Calculated properties

crystal	space group	case	measured	functional	remark	result
CoNi₃	I4/mmm	-	Co0.25Ni0.75 (alloy, fcc, Fm-3m): saturation moment per atom = 0.876 μB (298 K)	WC	-	magnetic moment 0.90 μB per atom
PbAl₂HfO₆	P4/mmm	at 6 GPa	-	r²SCAN	-	direction-averaged hole mass mh (harmonic mean) 0.461 mₑ
HfSi5N8	Pm	on the lattice of GeSi5N8	-	PBE	-	average nearest-neighbor distance 1.729 Å; average Hf-site bond length (4 nearest neighbors) 1.946 Å
BaFI	F-43m	-	-	HSE06@PBE	-	computed energy band gap 6.41 eV
Ba2Pd7Hg3O14	C2/m	-	-	PBE	-	cell length a 10.77 Å; unit-cell parameter b 6.438 Å; c-axis lattice parameter 10.97 Å; ρ_calc 8.054 g cm⁻³; average nearest-neighbor distance 2.092 Å; lattice angle β of the conventional cell 90.65 °
Y₂In₃GaN₆	Cm	-	-	LDA	-	conduction-band effective mass 0.24 mₑ
3R-gallium(II) selenide	-	+1.2% biaxial strain in the (0001) plane	unstrained GaSe (P63/mmc): volume = 24.13 Å³/atom (diffraction)	LDA	-	atomic volume 23.8 Å^3/atom
YScPb	I4/mmm	-	-	r²SCAN	-	ΔEf -0.65 eV/atom
half-Heusler TiPtSn	-	-	-	PBE	without LO-TO splitting	highest optical phonon frequency at Γ 206 1/cm
BaGaGeH	P3m1	+1.5% biaxial strain in the (11-20) plane	-	PBE+D3	-	atomic volume 22.2 Å^3/atom
Pb2SnTiO6	P4mm	-	-	SevenNet-l3i5+D3(BJ) (machine-learned potential)	-	B0 115 GPa
MoRu	P-6m2	+1% uniaxial strain along [11-20]	-	PBEsol	-	atomic volume 14.4 Å^3/atom